formula & space group & case & theory & remark & result & experimental value \\
\hline
ordered In0.5GaAl0.5PN & Pmm2, #25 & - & hybrid DFT (HSE06) & - & density of states within about 0.4 eV of the Fermi level 0.051 states/eV per atom & - \\
ordered Mg0.4Hg0.6Se0.2Te0.8 & R3m, #160 & in the unit cell of Mg2Hg3STe4 & hybrid DFT (HSE06) & - & theoretical smallest direct gap 0.483 eV & - \\
NbVPd2 intermetallic & P4/mmm, #123 & in the unit cell of TaNbPd2 & DFT (LDA) & - & theoretical band gap 0.0 eV & - \\
GePb3C3Sn & R3m, #160 & - & OFR2 & - & volume 21 Å³ per atom & - \\
BaLa2Ru intermetallic & R3m, #160 & - & MACE-MPA-0 (machine-learned potential) & - & volume 40 Å³ per atom & - \\
BN & F-43m & +0.5% biaxial strain in the (111) plane & DFT (PBEsol) & - & volume 6 Å³ per atom & unstrained BN (F-43m): volume = 5.91 Å³/atom (diffraction) \\
ordered HfPtSe3.5Te0.5 & P3m1, #156 & under an applied pressure of 8 GPa & r2SCAN+rVV10 & - & lattice constant a 3.699 Å; lattice constant c 21.15 Å; density 9.461 g/cm³; mean distance to the nearest neighbour 2.573 Å; shortest distance from Se to its first shell of neighbours 2.482 Å; longest distance from Se to its first shell of neighbours 2.645 Å & - \\
Al3InS2Se4 & P1 & - & DFT (LDA) & - & volume 24 Å³ per atom & - \\
MgYZr2C (magnesium yttrium zirconium carbide) & P4/mmm, #123 & - & MS-B86bl & - & density of states within about 0.2 eV of the Fermi level 0.677 states/eV per atom & - \\
C2HgN2S2 & P21/c, #14 & in the unit cell of C2HgN2Se2 & HSE06+D3 & - & lowest optical phonon at the zone centre (negative if imaginary) 16.22 cm⁻¹ & - \\
BaScTe3 (barium scandium telluride) & C2/m, #12 & - & DFT (r2SCAN) & doubtful: it relaxed to a cell whose proportions differ from the given one's by over 8% & formation energy -1.5 eV per atom & - \\
BaPb3Te4 (barium lead telluride) & Cmmm, #65 & - & DFT (LDA) & doubtful & electron effective mass 0.12 electron masses & - \\
Hf2Sn2O (hafnium tin oxide) & P-3m1, #164 & - & HISS & without LO-TO splitting & highest zone-center phonon 396 cm⁻¹ & - \\
CaYIrRh3 & R3m & - & DFT (PBEsol) & - & volume 17 Å³ per atom & - \\
ordered In0.25Al0.5Ga0.25As0.25Sb0.75 & Pm, #6 & - & hybrid DFT (HSE06) & - & theoretical band gap 0.8 eV & - \\
InGa2PSb2 & I-4m2 & - & DFT (PBEsol) & - & volume 27 Å³ per atom & - \\
RuPt7 intermetallic & Fm-3m, #225 & - & PET-OMAD-S (machine-learned potential) & without LO-TO splitting & highest zone-center phonon 205 cm⁻¹ & - \\
ordered TiRhSb0.5As0.5 & P-4m2, #115 & - & LDA (VWN) & - & theoretical smallest direct gap 0.723 eV & - \\
Mg2SeCl2 & P-3m1, #164 & - & rev-vdW-DF2 & doubtful & hole mass (harmonic mean over directions) 0.501 m_e & - \\
ordered CaHf0.5Zr0.5Sb0.5P1.5 & Pm, #6 & - & PET-MAD-S 1.6 (machine-learned potential) & - & volume 23 Å³ per atom & - \\
YTiIr2 intermetallic & P4/mmm, #123 & - & DFT (PBEsol) & - & elastic Debye temperature 310.4 K & - \\
Cd6SeS5 & P-62m, #189 & - & DFT (LDA) & - & lowest optical phonon at the zone centre (negative if imaginary) 65.08 cm⁻¹ & - \\
Zr2NbMo5 & C2/m & on the lattice of Ti2NbMo5 & DFT (PBEsol) & - & density of states within about 0.2 eV of the Fermi level 0.785 states/eV per atom & - \\
RbAgH2I4 & I222 & - & DFT (PBEsol) & - & electron effective mass 0.30 electron masses & - \\
PdSn2 & Pnnm & - & PET-MAD-S 1.6 (machine-learned potential) & - & shear modulus (Hill average) 22.43 GPa; Young's modulus (Hill average) 61.48 GPa; Poisson's ratio (Hill average) 0.370; longitudinal speed of sound in a polycrystal 3.615 km/s; transverse speed of sound in a polycrystal 1.641 km/s; elastic Debye temperature 194.1 K & PdSn2 (tetragonal, I41/acd): Debye temperature = 172.2 K (calorimetric, low-temperature heat capacity) \\
dimolybdenum nitride & Pmmn, #59 & - & DFT (r2SCAN) & - & volume 12 Å³ per atom & Mo2N (I41/amd): volume = 11.76 Å³/atom (diffraction) \\
Ba2CoGe (barium cobalt germanide) & Cm, #8 & - & hybrid DFT (HSE06) & doubtful & volume 40 Å³ per atom & - \\
BaLaNO & R3m, #160 & - & PBEsol+D4 & doubtful & mean electronic relative permittivity 6.905; long-wavelength refractive index (mean over directions) 2.628 & - \\
V5Ru3 intermetallic & Cmmm, #65 & - & DFT (r2SCAN) & - & theoretical band gap 0.0 eV & - \\
ZrAuZn intermetallic & P63/mmc, #194 & - & hybrid DFT (HSE06) & - & lowest optical phonon at the zone centre (negative if imaginary) 82.16 cm⁻¹ & - \\
CaMg2P2 (calcium magnesium phosphide) & P-3m1, #164 & - & DFT (PBEsol) & - & bulk modulus 60 GPa & - \\
Pb4HgSTe4 & R3m, #160 & - & hybrid DFT (HSE06) & - & theoretical smallest direct gap 1.274 eV; hole mass (harmonic mean over directions) 0.260 m_e & - \\